orthorhombic As1 Ga1 In2 Y2 (Amm2) by GGA-PBE => E_f -0.62 eV atom⁻¹
LiMgBi (P4/nmm) by optB88-vdW => bulk elastic modulus 35 GPa
MnAuAl4 (I422), -0.75% uniaxial strain along [001] by GGA-PBE => average transverse strain 0.249 %
orthorhombic C1 Ge1 Sn4 (Imm2) by GGA-PBEsol => calculated density 6.030 g/cc, mean nearest-neighbour distance 2.482 Å, lattice constant a 4.021 Å, unit-cell parameter b 4.201 Å, c lattice constant 18.24 Å, average distance from the Sn site to its first coordination shell 2.625 Å
L10 FeNi (P4/mmm), +1% biaxial strain in the (001) plane by EAM (force field) => total energy per atom referenced to zero strain 0.984 meV per atom, avg. in-plane stress (+ = tension) 1.453 GPa
rhombohedral Co3 Ru4 (R3̄m) by LDA (remark: doubtful: it includes the strain energy of another functional's geometry) => E_f 0.19 eV atom⁻¹
B2NSb (P-3m1) by vdW-DF-C09 => calculated VBM–CBM gap 0.00 eV
tetragonal Al1 As2 Ga3 P2 (P4̄m2) by GGA-PBEsol => bulk elastic modulus 77 GPa
B2 HfCo, at 12 GPa by GGA-PBEsol (remark: not the ground state) => average electron speed at the Fermi level 4.257 10⁵ m/s, degree of spin polarisation around EF -5.52 %
tetragonal Ga1 In1 N5 Sc3 (I4mm), under uniaxial strain of +1% in the [001] direction by revPBE => calculated minimum direct band gap 0.546 eV
rhombohedral La2 O6 Sn1 Sr1 (R32) by GGA-PBE (remark: doubtful) => hole effective mass (harmonic mean over directions) 3.082 m₀
orthorhombic Ba2 Cu3 O7 Sc1 (Pmmm), at 8 GPa by rev-vdW-DF2 => calculated VBM–CBM gap 0.00 eV
tetragonal C3 Sn1 (P4̄m2) by GGA-PBEsol => E_f 1.42 eV atom⁻¹
layered perovskite K₂MnF₄, under uniaxial strain of +1.5% in the [110] direction by rev-vdW-DF2+U => net magnetization 0.00 Bohr magnetons per atom
B3 MgSe by GGA-PBE => V/N 26.9 Å³ per atom
hexagonal Nb1 Se8 Ta1 W2 (P6̄m2) by r2SCAN+rVV10 (remark: doubtful: it includes the strain energy of another functional's geometry) => E_f -0.76 eV atom⁻¹
monoclinic Ag3 Cu5 O4 (Cm), under biaxial strain of +3% in the (001) plane by CHGNet 0.3.0+D3(BJ) (machine-learned potential) => total energy per atom referenced to zero strain 1.955 meV per atom, avg. in-plane stress (+ = tension) 0.709 GPa
omeiite (OsAs₂) (Pnnm), under biaxial strain of +1.5% in the (010) plane by LDA => total energy per atom referenced to zero strain 9.291 meV per atom, avg. in-plane stress (+ = tension) 5.657 GPa
monoclinic Ge3 Se4 Sn1 (C2/m) by AM05 => V/N 22.8 Å³ per atom
cubic Pd1 Rh3 (Pm3̄m) by WC => DOS near EF (about ±0.2 eV) 1.881 states/eV per atom
monoclinic Ga3 In1 O6 (Cm), under biaxial strain of -0.8% in the (100) plane by HSE06@PBE => calculated VBM–CBM gap 3.21 eV; vs measured: In0.5Ga1.5O3 (alloy, monoclinic beta-Ga2O3 type (dominant), C2/m): band gap 4.55 eV (film)
orthorhombic Nb1 O4 Sc1 (Cmmm), under biaxial strain of +2.4% in the (010) plane by r²SCAN => average electron effective mass 0.88 m₀
1T-GeSe₂, at the lattice parameters of SnSe₂ by rev-vdW-DF2 => average electron speed at the Fermi level 3.163 10⁵ m/s
hexagonal Ir1 Pt6 Rh1 (P6̄m2), (0001) in-plane biaxial strain of -3.6%, no out-of-plane cell relaxation by GGA-PBEsol => calculated VBM–CBM gap 0.00 eV
monoclinic Ca1 Cd1 Mg2 Se4 (Cm), under biaxial strain of +2% in the (001) plane by PBE+D3 => average electron effective mass 0.19 m₀
tetragonal Nb1 P1 (I4₁md) by GGA-PBEsol => V/N 15.5 Å³ per atom
rhombohedral Nb1 O6 Sc2 Sr1 (R32), at 3 GPa by BLYP => N(EF) 0.601 states/eV per atom
Ge1 S1 Se2 Sn3 Te1, free-standing 2D crystal, at the lattice parameters of Pb₃GeSSe₂Te by GGA-PBE (remark: doubtful) => VBM depth below vacuum 4.64 eV
orthorhombic Bi1 Sb1 Te3 (Immm) by GGA-PBE => E_f -0.03 eV atom⁻¹
Hf2TiSnS8, sheet, +1.5% uniaxial strain in its plane, at right angles to a shortest lattice vector by GGA-PBEsol (remark: doubtful: the differences between the cells may be largely numerical noise or rounding) => hole effective mass (harmonic mean over directions) 0.317 m₀
Mg2PdAg (P4/mmm), +1.2% biaxial strain in the (110) plane by GGA-PBE => DOS near EF (about ±0.2 eV) 0.354 states/eV per atom, average electron speed at the Fermi level 9.478 10⁵ m/s, total energy per atom referenced to zero strain 1.815 meV per atom, avg. in-plane stress (+ = tension) 1.447 GPa
hexagonal O2 Si1 (P6₂22), under biaxial strain of +1% in the (112̄0) plane by non-SCC DFTB (tight binding) => total energy per atom referenced to zero strain 1.768 meV per atom, avg. in-plane stress (+ = tension) 2.187 GPa